With DFT-r2SCAN, we obtain for YSeF (Pnma) (remark: doubtful) a static dielectric constant of 12.
With DFT-PBEsol, we obtain for Sr2TaNbO7 (Cm) a static dielectric constant of 11.
When ZnP2 (P21/c) is measured, the static permittivity is 9.1 (along a). With DFT-r2SCAN, we obtain for alpha-ZnP2 (P43212) a static dielectric constant of 10.
With DFT-PBEsol, we obtain for CsNaS (R-3m) a static dielectric constant of 8.
Calculations on MgZn3S3Se (Amm2) (-1% biaxial strain in the (001) plane) with DFT-r2SCAN yield a static dielectric constant of 8.
With DFT-r2SCAN, we obtain for LiCdInSe3 (Cm) (-1.2% biaxial strain in the (001) plane) a static dielectric constant of 9.
With DFT-r2SCAN, we obtain for La3Tl3S3TeSe2 (Cm) a static dielectric constant of 21.
Experiment gives CuAlS2 (I-42d) a static permittivity of 7. Calculations on chalcopyrite CuAlS2 with DFT-r2SCAN yield a static dielectric constant of 8.
With DFT-PBEsol, we obtain for pyrite-type SiN2 (+1.2% biaxial strain in the (001) plane) a static dielectric constant of 11.
With DFT-PBEsol, we obtain for ZnAlGaSe3Te (P1) a static dielectric constant of 11.
With DFT-r2SCAN, we obtain for BaPb3Ga4O10 (P1) a static dielectric constant of 28.
With r²SCAN+D3(BJ)-ATM, we obtain for MgZnTe2 (Pmc2_1) a static dielectric constant of 9.